Calculated properties

Compound & Space group & experimental value & Functional & Mean atomic volume [A^3/atom] \\
\hline
As$_6$AuBiP$_8$ & No. 62 & - & DFT-r2SCAN & 24.6 \\
intermetallic Cu$_3$Tl$_2$In$_2$Ga$_8$ & No. 139 & - & DFT-PBEsol & 19.4 \\
lithium platinum zinc germanide Li$_2$Pt$_2$ZnGe$_2$ & No. 25 & - & DFT-r2SCAN & 15.2 \\
intermetallic Zr$_6$ZnBi$_2$ & No. 189 & - & DFT-r2SCAN & 22.8 \\
HgSe$_3$Si & No. 20 & - & DFT-r2SCAN & 27.7 \\
PbSi2O6 & C2 & - & DFT-r2SCAN & 14.2 \\
chalcopyrite LiGaTe2 & I-42d & - & DFT-r2SCAN & 30.0 \\
Ca2HgAl & P4/mmm & - & DFT-r2SCAN & 26.3 \\
cadmium tin bromide CdSn$_2$Br$_6$ & No. 166 & - & r2SCAN+rVV10 & 31.9 \\
intermetallic NbFePt$_2$ & No. 123 & - & DFT-r2SCAN & 15.1 \\
PtB & P-3m1 & PtB (P63/mmc): volume = 9.91 Å³/atom (diffraction) & DFT-r2SCAN & 12.0 \\
zirconium titanium antimonide Zr$_3$TiSb$_2$ & No. 115 & - & DFT-r2SCAN & 21.7 \\
Li3NiSi & R3m & - & DFT-PBEsol & 12.6 \\
sodium calcium phosphide NaCaP & No. 62 & - & r2SCAN+rVV10 & 22.6 \\
beryllium imide (BeNH) & No. 31 & - & r2SCAN+rVV10 & 8.2 \\
yttrium indium telluride YInTe$_3$ & No. 160 & - & optB86b-vdW & 35.8 \\